[r2SCAN] AuMg5 (No. 123), on the lattice of Mg5Ni: resistivity times mean free path, ρλ (along c) = 11.30 10⁻¹⁶ Ω m²
[r2SCAN] chalcopyrite ZnSnP2 (I-42d): lowest optical phonon at the zone centre (negative if imaginary) = 86.20 cm⁻¹, mean lattice thermal conductivity at 300 K = 37.66 W/(m K), lattice thermal conductivity across the c axis at 300 K = 37.09 W/(m K), lattice thermal conductivity along the c axis at 300 K = 38.81 W/(m K), mean lattice thermal conductivity at 300 K with a single isotope of each element = 43.22 W/(m K) [observed: thermal conductivity 4.2 W/(m K) (polycrystal, 300 K, flash thermal diffusivity)]
[r2SCAN] Rh3Cu6InSn2 (C2/m) (remark: without LO-TO splitting): highest zone-center phonon frequency = 233 cm⁻¹
[SevenNet-0 (machine-learned potential)] Sc2BAlN4 (P3m1): volume = 11.5 Å³ per atom
[LDA] CdMg2BN3 (No. 194): calculated band gap = 0.00 eV
[r2SCAN+rVV10] V2W2SSe7 (No. 156): density of states within about 0.4 eV of the Fermi level = 0.199 states/eV per atom, spin polarisation near the Fermi level = -21.88 %, largest spin moment on one atom = 1.075 μB
[optB88-vdW] IrAsTe (No. 29): hole mass (harmonic mean over directions) = 0.372 m_e
[AM05] InNi2PdSb (No. 156), at 5 GPa: density of states within about 0.2 eV of the Fermi level = 0.504 states/eV per atom
[MACE-MPA-0 (machine-learned potential)] InTiSeS (No. 160): lowest optical phonon at the zone centre (negative if imaginary) = 23.58 cm⁻¹
[PET-OMAD-S (machine-learned potential)] WPtBaO6 (No. 149): volume = 15.2 Å³ per atom
[HSE06] Zn3CdSe4 (No. 115), +1.5% biaxial strain in the (110) plane (remark: without LO-TO splitting): highest zone-center phonon frequency = 230 cm⁻¹
[r2SCAN+SOC] SrIrZn2 (R3m): density of states within about 0.2 eV of the Fermi level = 0.508 states/eV per atom, mean Fermi velocity = 4.189 10⁵ m/s